Calculated properties

Crystal; Space group; Case; Functional; Remark; Result; experimental value
orthorhombic FeRhPtAl; Pmmm, no. 47; at 3 gigapascals; PET-OMat-S (machine-learned potential); -; atomic volume 14 A^3/atom; -
hexagonal copper scandium oxide; P6̄m2, no. 187; -; PW91; doubtful: it includes the strain energy of another functional's geometry; E_form -2.1 eV atom⁻¹; -
monoclinic Hf₃Ti₄N₇; C2/m, no. 12; -; r2SCAN; -; atomic volume 10 A^3/atom; -
VSe2; -; sheet, +0.5% biaxial strain in its plane; PBEsol; not the ground state; "strain energy Es 0.370 meV per atom; mean in-plane stress (σxx + σyy)/2 (negative in compression) 0.455 N/m"; -
tetragonal molybdenum monoarsenide; I4₁md, no. 109; -1% biaxial strain parallel to (001); PBEsol; -; "D(E) averaged from about 0.2 eV below to about 0.2 eV above EF 0.719 states/eV per atom; mean Fermi speed 3.291 10⁵ m/s; strain energy Es 3.395 meV per atom; direction-averaged in-plane stress σip (positive for tension) -3.350 GPa"; -
Cs2BrI; P4/mmm; -1.5% biaxial strain in the (001) plane; GW (G0W0@PBE); -; calculated band gap 5.7 eV; -
HfGe4SiN8; C2/m; -2.25% uniaxial strain along [001], other dimensions held; PBEsol; -; "mh* (harmonic average over directions) 0.491 m0; uniaxial normal stress (compression negative) -11.05 GPa"; -
O3-potassium chromium disulfide; -; fixed KTiS₂ cell; PBEsol; -; net spin moment 0.7 μ_B/atom; -
PtSi; P213; -; PBE; -; atomic volume 15 A^3/atom; PtSi (Pnma): volume 14.79 Å³/atom (diffraction)
In3AlP3As; P3m1; +1.5% uniaxial strain along [0001], other dimensions held; r2SCAN; -; effective mass of electrons 0.09 m0; -
rhombohedral ScBiFe₂O₆; R3, no. 146; opposite spins on successive (0001) layers; PBEsol; -; net spin moment 0.0 μ_B/atom; -
monoclinic WPtS₂Se₂; C2/m, no. 12; -; HSE06; -; calculated band gap 0.0 eV; -
trigonal CoPd; P3m1, no. 156; +2% biaxial strain parallel to (112̄0); PBE; -; net spin moment 1.1 μ_B/atom; unstrained CoPd (Fm-3m): saturation moment per atom 1.16 μB (extrapolated to 0 K and infinite field, magnetic induction)
monoclinic HfZrTi₂Si₈; Cm, no. 8; -; PBEsol; -; D(E) averaged from about 0.4 eV below to about 0.4 eV above EF 0.281 states/eV per atom; -
trigonal ordered SnS₁.₂₅Se₀.₇₅; P3m1, no. 156; -; PBE+D3(BJ); -; "length of lattice vector a 3.728 Å; lattice parameter c 23.46 Å; density 5.127 g/cm^3; average distance from each atom to its closest neighbor 2.631 Å"; -
orthorhombic MnZn₆; Cmmm, no. 65; -; PET-OMat-S (machine-learned potential); -; θD^el 322.5 K; -
orthorhombic Sc₂AlN₃; Immm, no. 71; -1.5% biaxial strain parallel to (001); r2SCAN; -; frequency of the lowest Γ-point optical mode (negative values denote imaginary frequencies) 151.9 cm⁻¹; -
monoclinic MoTi₂NbN₄; P2/m, no. 10; -; rev-vdW-DF2; -; D(E) averaged from about 0.2 eV below to about 0.2 eV above EF 0.468 states/eV per atom; -
monoclinic Pb₃HfTi₂O₉; Pm, no. 6; -; MACE-MPA-0 (machine-learned potential); -; frequency of the lowest Γ-point optical mode (negative values denote imaginary frequencies) 36.46 cm⁻¹; -
cubic diamond (carbon); -; -; PET-OMAD-S (machine-learned potential); -; bulk elastic modulus 424 GPa; bulk modulus 443 GPa (diamond)
Ca3SnI8; P3m1; -; rev-vdW-DF2; doubtful; mh* (harmonic average over directions) 2.378 m0; -
L21 Ni₂MnIn; -; -; PBE; -; net spin moment 1.1 μ_B/atom; saturation moment per atom 1.1 μB (powder, ground-state spontaneous magnetisation)
rhombohedral AuAlBr₄; R3̄m, no. 166; -; PBE+D3(BJ); -; atomic volume 25 A^3/atom; -
trigonal Cu₂GaAlO₄; P3̄m1, no. 164; -; AM05; -; effective mass of electrons 0.55 m0; -